First-principles data

With r2SCAN, we obtain for Pd₂Cu₈AgAu₁₃ (P4mm) a magnetization M of 0.00 Bohr magnetons per atom.

With derived from HSE06, and from the study of self-trapping (r2SCAN+rVV10, with the carrier's self-interaction removed), with any spin-orbit correction, we obtain for K₄SiSeS₃ (P4̄3n) a calculated conduction band minimum relative to the small hole polaron level, with any spin-orbit correction to Eg of 2.70 eV.

With r2SCAN, we obtain for K₂WO₄ (dipotassium tungstate) (C2/m) an average volume per atom of 18.3 Å3/atom. In experiments on it, the volume is 18.36 Å³/atom (diffraction).

Calculations on MgTa₂O₆ (magnesium tantalate) (P3̄1m) with NEVPT2 yield a Ni²⁺ ³T_2 absorption band energy of 0.67 eV, an E(³T_1(F)) of Ni²⁺ of 1.15 eV and a Ni²⁺ ³T_1(P) band position of 2.89 eV.

Calculations on MgTi3C2N2 (P-3m1) with r2SCAN yield a magnetization M of 0.00 Bohr magnetons per atom.

With r2SCAN, we obtain for AgCu₂TaSe₄ (Pma2) a theoretical density of 6.11 g/cm³, a decomposition energy ΔEd (compound minus competing phases) of -3 meV atom⁻¹ and a cohesive energy of the solid of 4.16 eV atom⁻¹.

With r2SCAN, we obtain for the (111) surface of TiSbTe (P4/nmm) a surface formation energy of 0.21 J m⁻².

Calculations on Ba₃H₂Si₂O₆ (R3̄m) with G₀W₀@r2SCAN yield a calculated QP gap at the G0W0 level of 7.00 eV.

Calculations on Li on Mg's site in CaMgAsI (P-3m1) with the study of a defect (r2SCAN+rVV10, along one configuration coordinate) yield a room-temperature linewidth of the acceptor emission band of 0.35 eV and a Huang-Rhys factor of the defect of 12.7.

Calculations on TiV47Ga15BC16 (P1) with r2SCAN yield a magnetization M of 0.00 Bohr magnetons per atom.

Calculations on HfW2B3 (Pnma) with r2SCAN yield a magnetization M of 0.00 Bohr magnetons per atom.

Calculations on Cs₂SnTe₃ (Cmce) with a learned potential, on slabs that it relaxed and DFT didn't yield a mean surface energy γ of the equilibrium morphology (slabs relaxed by ML force field, not by DFT) of 0.27 J m⁻², a Wulff area fraction of the main facet family from slabs relaxed with a machine-learning potential but not with DFT of 38 %, a Wulff shape flatness (MLIP-relaxed slabs, no DFT relaxation) of 1.03, an elongation of the Wulff construction from slabs optimized with a machine learning interatomic potential but not with DFT of 1.12 and a sphericity of the equilibrium crystal shape from slabs relaxed with a machine-learning potential rather than DFT of 0.93.

Calculations on BaLa₂O₄ (R3̄m) with r2SCAN+U yield an E_f of -3.50 eV atom⁻¹.

With r2SCAN, we obtain for the (101) surface of NaAlSi₂C₃ (P4₂/mmc) (remark: may be polar) a surface formation energy of 1.31 J m⁻².

Calculations on CsPr₃Ru₄Ir₄Sn₂Si₆ (P4̄m2) with r2SCAN yield an area-averaged γ of the equilibrium crystal shape (ECS) of 0.68 J m⁻², a proportion of the equilibrium particle surface occupied by the dominant facet type of 72 %, a degree of flatness of the equilibrium particle shape of 5.25, a crystal elongation from the Wulff construction of 1, a sphericity of the equilibrium crystal shape of 0.61 and a formation energy at a particle size of 5 nm of -0.645 eV atom⁻¹.

Calculations on Li₃Hf₉Ni₃Pd₅PtAl₃Sn₆ (Cm) with HSE06 yield a calculated bandgap energy of 0.62 eV.

With HSE06, we obtain for CaLuAlO4 (Pnma) a magnetization M of 0.00 Bohr magnetons per atom.

With r2SCAN, with faces that a learned potential relaxed and DFT didn't, we obtain for Fe₅Sn₂B (I4/mcm) an E_form of a 5 nm particle from MLFF-relaxed slabs not re-relaxed in DFT of 0.324 eV atom⁻¹.

With r2SCAN, we obtain for Li₂WReN₄ (Pmma) a magnetization M of 0.00 Bohr magnetons per atom.

With r2SCAN+rVV10, we obtain for Rh4Sb3Te5 (R3) an average volume per atom of 22.2 Å3/atom.

With r2SCAN, against HSE06's band edges, we obtain for interstitial H in chalcopyrite MgSiAs2 (I-42d) an EC − ED of 0.74 eV, a min(ET − EV, EC − ET) for the deepest defect level of 0.74 eV, an acceptor transition level relative to the valence band maximum of 1.08 eV and an E_f(H_i⁺, EF = E_VBM) of 0.79 eV.

Calculations on pyrochlore Lu₂Pt₂O₇ with r2SCAN yield an average volume per atom of 11.7 Å3/atom.

Calculations on Ag3InF6 (R-3) with a fit to the RPA's screening (on r2SCAN's bands) yield an inverse screening radius of 1.40 Å⁻¹.

Calculations on Lu₃AlS₆ (Ia3̄) with r2SCAN yield an E_f of -1.98 eV atom⁻¹.

With r2SCAN+rVV10, we obtain for Pr₃SiBr₅ (C2/m) an E_f of -1.69 eV atom⁻¹.

With r2SCAN, we obtain for the (001) surface of NaGdPd₁₄S₁₆ (C2) a surface formation energy of 0.84 J m⁻².

Calculations on the (110) surface of KInH4 (Pnma) with r2SCAN yield a surface formation energy of 0.15 J m⁻².

Calculations on TiGeO₄ (Cmmm) with r2SCAN yield an ion-clamped dielectric constant (r²SCAN) of 5.38.

Calculations on CaHf₃₁C₁₆N₁₆ (Cm) with r2SCAN yield an E_f of -1.54 eV atom⁻¹.

With HSE06, we obtain for Sb2P2TeO8(PO4)2(P2O7) (R-3) a calculated lowest direct bandgap of 3.29 eV and a calculated energy gap including spin-orbit interaction of 3.10 eV.

With r2SCAN, we obtain for the (103) surface of CuBe3 (P-4m2) a surface formation energy of 2.34 J m⁻².

Calculations on K₂NaSiH₃S₂ (I4cm) with HSEsol yield an E_f of -0.68 eV atom⁻¹.